DFT results

Compound  Symmetry  Case  Method  Average volume per atom [Å³ per atom]  experiment
Pt3NiCoMo2  Cmcm  -  DFT-r2SCAN  14.1  -
SrAuSnF7  Cmme  -  DFT-r2SCAN  17.2  -
Bi4NiY2  P-4m2  -  r²SCAN+rVV10  26.6  -
W2Y2O7  Imma  -  r²SCAN+U  12.5  -
ScTa6Ge  Pm  -  DFT-r2SCAN  18.4  -
KGe3N3  P21/c  -  DFT-r2SCAN  15.7  -
anti-PbCl2-type Cs2Se  -  -  DFT-r2SCAN  44.8  -
Y4MnN5  Pmmm  -  DFT-r2SCAN  13.6  -
CaTe  P6_3/mmc  -  DFT-r2SCAN  32.8  CaTe (Fm-3m): volume 31.93 Å³/atom (diffraction)
Al2MgSe4  P-42m  -  r²SCAN+rVV10  24.9  -
SbSiSe4  P-1  without spin polarization  r²SCAN+rVV10  30.0  -
VSbP  P2  -  r²SCAN+rVV10  19.1  -
Sn4Fe3MnCd4Cu4O20  Pmm2  -  r²SCAN+U  12.8  -
LiO3  P4_2nm  -  r²SCAN+rVV10  11.0  LiO3 (Imm2): volume 9.78 Å³/atom (diffraction)
In2Co3P4  Pmc2_1  -  r²SCAN+rVV10  15.2  -
MoSn2Te5  P-1  -  r²SCAN+rVV10  30.3  -
Li2Y2FeS5  Cm  -  DFT-r2SCAN  20.2  -
BiCdNa  P4/nmm  -  r²SCAN+rVV10  28.4  -
Al2Rh2FeSc  P4/mmm  -  DFT-r2SCAN  14.1  -
WGa2N4  Pmn2_1  -  DFT-r2SCAN  13.6  -
LaRhS3  Pnma  -  DFT-r2SCAN  19.6  -
Cr3MoH4  P6_3/mmc  -  DFT-r2SCAN  8.0  -
ZrBi2O5  P-1  -  r²SCAN+rVV10  13.8  -
SnSe  P2_13  -  vdW-DF3-opt2  28.9  SnSe (Fm-3m): volume 27.27 Å³/atom (diffraction)
Al2Ir2Ba  I4/mmm  -  DFT-r2SCAN  19.9  -
TiBa4As4  P-43n  -  HSEsol  33.2  volume 33.94 Å³/atom (diffraction)
Cu5LaSi  C2/m  -  DFT-r2SCAN  15.5  -
MnCoB4  P21/m  -  DFT-r2SCAN  7.2  -
ordered Sc0.5In0.5N  P-4m2  -  DFT-r2SCAN  15.0  -
RuPoBr6  P-1  -  r²SCAN+rVV10  29.8  -
Li2SrF4  I-4  -  r²SCAN+rVV10  12.6  -
RhCo3Si2  Pmn2_1  -  DFT-r2SCAN  11.6  -